formula	symmetry	case	method	result	experiment
C2N4O4S3	C2/c, no. 15	-	r²SCAN+D3(BJ)-ATM	hole eff. mass (directional harmonic avg.) 3.424 mₑ	-
BaCu2O2	I4_1/amd, no. 141	ε_biax = -3% in the (110) plane	LDA	volume 15.2 Å3/atom	unstrained BaCu2O2 (I41/amd): volume 16.48 Å³/atom (diffraction)
CoCu2	P-3m1, no. 164	ε_biax = +1.5% in the (0001) plane	r²SCAN	net magnetic moment μ 0.59 μB per atom	-
LaIr2Ga2	P4/nmm, no. 129	-	PET-OMat-S (machine-learned potential)	ΔHf -0.73 eV atom⁻¹	-
Zr4C2NO	Imma, no. 74	-	r²SCAN	volume 12.6 Å3/atom	-
Ca2N2Br	C2/c, no. 15	lattice parameters set to Ca2N2I values	GGA-PBEsol	mean density of states in a window of roughly ±0.2 eV centred on EF 0.411 states/eV per atom	-
TlRbLi2Te2	P4mm	on the lattice of CsRbLi2Te2	HSE	calculated minimum vertical band gap 2.277 eV	-
PuGa2	P6/mmm, no. 191	ε_biax = +0.75% in the (11-20) plane	WC	net magnetic moment μ 1.86 μB per atom	-
NiPt3	P4/nmm	-	GGA-PBEsol	ΔHf -0.01 eV atom⁻¹	-
TaW4	I4/m	-	r²SCAN	ΔHf -0.08 eV atom⁻¹	-
Pd4Cd3	R-3, no. 148	-	HSE	calculated energy gap 0.00 eV	-
VTiNbS6	R3, no. 146	-	HSE06+D3(BJ)	calculated energy gap 0.00 eV	-